Computed values

| compound | space group | system | functional | volume [Å^3/atom] | lab value |
|---|---|---|---|---|---|
| hexagonal NbSTe | P-6m2, No. 187 | - | PBE+D3(BJ) | 21.5 | - |
| orthorhombic PtCoGeSi | Pmn21, No. 31 | - | r2SCAN meta-GGA | 14.0 | - |
| FeAl | Pm-3m | +0.8% biaxial strain in the (001) plane | DFT-LDA | 11.2 | unstrained FeAl (Pm-3m): volume = 12.32 Å³/atom (diffraction) |
| tetragonal Cu2TiHfGe2 | I4mm, No. 107 | - | PET-MAD-S 1.6 (machine-learned potential) | 15.2 | - |
| PbZnSiS4 | R3m | - | PBE+D3(BJ) | 22.2 | - |
| orthorhombic Al2Ga2InP5 | Imm2, No. 44 | -1.2% biaxial strain in the (010) plane | DFT-LDA | 20.5 | - |
| rhombohedral CuMn | R-3m, No. 166 | - | PET-OMat-S (machine-learned potential) | 12.1 | - |
| Li12Au4SO11 | Amm2 | - | DFT (PBEsol) | 11.1 | - |
| tetragonal PbCa2P2 | P-4m2, No. 115 | - | DFT (PBE) | 26.9 | - |
| BaPO3 | P21/c | - | MACE-MPA-0 (machine-learned potential) | 18.3 | - |
| CaOsS3 | Pnma | - | DFT (PBE) | 18.7 | - |
| orthorhombic AlY2LaO6 | Pmn21, No. 31 | - | r2SCAN meta-GGA | 13.9 | - |
| monoclinic VBiSe4 | P21/m, No. 11 | started as P21/m | PET-OMat-S (machine-learned potential) | 33.2 | - |
| trigonal Nb3Sr2BaO9 | P-3m1, No. 164 | - | DFT (PBEsol) | 13.2 | - |
| tetragonal lanthanum oxide chloride | P4/nmm, No. 129 | -3% biaxial strain in the (001) plane | DFT (PBE) | 19.5 | unstrained LaOCl (P4/nmm): volume = 19.46 Å³/atom (diffraction) |
| rhombohedral Ni4CoSi10 | R-3m, No. 166 | - | GFN1-xTB (tight binding) | 14.6 | - |